## InGaTe₂ (space group C2/m, no. 12)
DFT (r2SCAN) results
net magnetization: 0.00 μB per atom

## NiTcO₃ (space group R3c, no. 161)
r2SCAN+U fit to orders, Monte Carlo results
Néel temperature TN from a fit to the energies of magnetic orderings: 394 K

## K₃Cr₄F₁₂ (space group R3̄m, no. 166)
r2SCAN+U+rVV10 results
mean atomic volume: 16.1 A^3/atom

## Ag₂UCl₆ (space group P321, no. 150)
r2SCAN+rVV10 results
shear elastic modulus: 11.4 GPa
Young's modulus: 31.5 GPa

## BaCaBi₂ (space group Imm2, no. 44)
DFT (r2SCAN) results
ΔEf: -0.93 eV per atom

## CsP₂ (space group R3̄m, no. 166)
DFT (r2SCAN) results
maximum on-site magnetic moment: 0.06 μB
spontaneous magnetization: 0.04 T
absolute DOS spin polarization at EF: 91 %
energy gain of the FM state over the most stable alternative spin configuration: 6 meV per magnetic atom

## PbReO₄Cl (space group Pmn2₁, no. 31)
DFT-PBE results
mass per unit volume: 5.88 g/cc
decomposition energy (negative if stable): 9 meV atom⁻¹
cohesive energy of the solid: 5.09 eV per atom

## Ge2ClF7 (space group Cm)
r2SCAN+D4 results
net magnetization: 0.00 μB per atom

## CdTe₂ (space group Pa3̄, no. 205)
hybrid DFT (HSE06) results
calculated direct band gap: 1.30 eV

## USeS (space group P4/nmm, no. 129)
DFT (r2SCAN) results
maximum on-site magnetic moment: 1.91 μB
spontaneous magnetization: 0.00 T
energy gain of the FM state over the most stable alternative spin configuration: -3 meV per magnetic atom
measured: USeS (Pnma): saturation moment per atom = 0.5 μB (magnetisation)

## LiSnF₃ (space group Cmc2₁, no. 36)
HSE06+D3 results
calculated electronic band gap: 4.66 eV

## CoBe₄Ga (space group F4̄3m, no. 216)
DFT (r2SCAN) results
shear elastic modulus: 152 GPa
Young's modulus: 347 GPa

## Mg2SnS4 (space group I-42m)
DFT (r2SCAN) results
r2SCAN-calculated ε_inf: 4.25

## Rb2MgF4 (space group Fddd)
DFT (r2SCAN) results
mean atomic volume: 21.0 A^3/atom

## NiReO₄ (space group P2₁/c, no. 14)
r2SCAN+U results
mean atomic volume: 10.7 A^3/atom

## CsTiTe2 (space group C2/m)
DFT (r2SCAN) results
mass per unit volume: 5.27 g/cc
decomposition energy (negative if stable): 100 meV atom⁻¹
cohesive energy of the solid: 3.49 eV per atom
density of states at the Fermi energy: 0.09 per eV per atom

## KCrF₂ (space group I4/mcm, no. 140)
r2SCAN+U results
net magnetization: 0.00 μB per atom

## ZnSc₂Se₄ spinel
HSE06 with spin-orbit coupling results
minimum direct gap minus fundamental gap from HSE06 with spin-orbit coupling: 0.00 eV
spin–orbit lowering of the HSE06 gap Eg: 0.16 eV

## Hf₂S (space group P6₃/mmc, no. 194)
DFT (r2SCAN) results
ΔEf: -1.18 eV per atom

## Li₂FeSiO₄ (space group P2/c, no. 13)
r2SCAN+U results
ΔEf: -2.35 eV per atom

## TlCdI₃ (space group Cmcm, no. 63)
hybrid DFT (HSE06) results
calculated electronic band gap: 2.85 eV

## Ca₄SeS₃ (space group Cmmm, no. 65)
an optimally tuned hybrid with spin-orbit coupling results
calculated electronic band gap: 3.98 eV

## Ca2MnWO6 (space group R3)
PBEsol+U+V (U and V by linear response) results
maximum local magnetic moment (PBEsol+U+V): 4.15 μB

## Ca₃Mn₄O₈ (space group C2, no. 5)
DFT (r2SCAN) results
net magnetization: 0.00 μB per atom